Computed values

Q: What does HISS give for Cr replacing Si in trinickel silicide (space group No. 221) (1 in every 8 substituted)?
A: The mean density of states in a window of roughly ±0.4 eV centred on EF is 0.216 states/eV per atom, the degree of spin polarisation around EF is 56.27 %, the net spin magnetisation per cell is 10.46 μ_B and the largest atomic spin magnetic moment is 3.376 μ_B.

Task: estimate the PBEsol result for Bi replacing Re in BaReF6 (space group No. 166) (1 in every 8 substituted).
Answer: calculated width of the largest electronic gap close to EF 1.435 eV and calculated highest occupied to lowest unoccupied eigenvalue gap 0.000 eV

Task: estimate the HSE06 result for Ca replacing Y (site 1 of 4) in Y4Al4O11 (space group No. 6) (1 in every 8 substituted).
Answer: calculated highest occupied to lowest unoccupied eigenvalue gap 0.000 eV and largest atomic spin magnetic moment 0.057 μ_B

Q: What does rev-vdW-DF2 give for Hg2Zn4S5Se (space group No. 156)?
A: The calculated width of the largest electronic gap close to EF is 0.542 eV and the calculated highest occupied to lowest unoccupied eigenvalue gap is 0.542 eV.

Q: What does mBEEF give for TiW3 (space group No. 225)?
A: The mean density of states in a window of roughly ±0.2 eV centred on EF is 0.788 states/eV per atom and the mean Fermi speed is 5.825 10⁵ m/s.

Task: estimate the rVV10 result for L12 titanium trialuminide.
Answer: mean density of states in a window of roughly ±0.4 eV centred on EF 0.554 states/eV per atom

Q: What does PBEsol give for the SrCaNi3 (11-20) surface (space group No. 156) (film 6.0 angstroms in thickness)?
A: The net spin moment is 0.16 Bohr magnetons per atom.

Task: estimate the r2SCAN result for Ca2AgC (space group No. 63).
Answer: calculated energy band gap 0.00 eV

Q: What does HISS give for a neutral vacancy on the Pt sublattice in a sheet of Ge2PtS2Te2 (35 atoms/cell)?
A: The calculated width of the largest electronic gap close to EF is 1.082 eV and the calculated highest occupied to lowest unoccupied eigenvalue gap is 1.082 eV.

Task: estimate the r2SCAN result for zinc aluminate spinel.
Answer: cell volume per atom 9.4 Å³/atom
In the lab, it shows a volume of 9.44 Å³/atom (diffraction).

Task: estimate the PBEsol result for TaMo6 (space group I4/mmm).
Answer: elastic stiffness c33 479.7 GPa, elastic stiffness c44 103.7 GPa, Poisson's ratio νH in the Hill approximation 0.301, polycrystalline longitudinal elastic wave velocity vl 6.169 km s⁻¹, polycrystalline shear wave velocity 3.292 km s⁻¹ and Debye temperature derived from elastic moduli 437.9 K

Q: What does HSE06 give for an isolated sheet of Pt2S3Se?
A: The unit cell dimension a is 3.564 Å, the length of lattice vector b is 12.35 Å and the vertical height h between the lowest and highest atoms is 2.834 Å.

Q: What does SG4 give for the Sc2Ni6Si (0001) surface (space group No. 164) (film 10.6 angstroms in thickness)?
A: The mean density of states in a window of roughly ±0.2 eV centred on EF is 0.465 states/eV per atom.

Q: What does PBEsol give for Ca3IrAl3Si2 (space group No. 189)?
A: The cell volume per atom is 19.4 Å³/atom.

Task: estimate the rVV10 result for an isolated sheet of SbSeCl (space group No. 166) (layer number N = 1).
Answer: conduction-band effective mass 0.20 m0

Q: What does r2SCAN give for a thin (11-20)-oriented layer of PdNi (t ≈ 8 Å, outermost Pd atoms replaced with Fe)?
A: The net spin moment is 1.07 Bohr magnetons per atom.